Within MACE-MPA-0+D3(BJ) (machine-learned potential), ordered Sn0.5Si0.5O2 (P2) (remark: without LO-TO splitting) is found to have a highest-frequency Γ mode without LO–TO splitting of 1016 1/cm.
Within rev-vdW-DF2, CdI2-type HfS2 (remark: without LO-TO splitting) is found to have a highest-frequency Γ mode without LO–TO splitting of 327 1/cm. Experimentally, it has a highest zone-centre phonon of 338 cm⁻¹ (Raman at room temperature).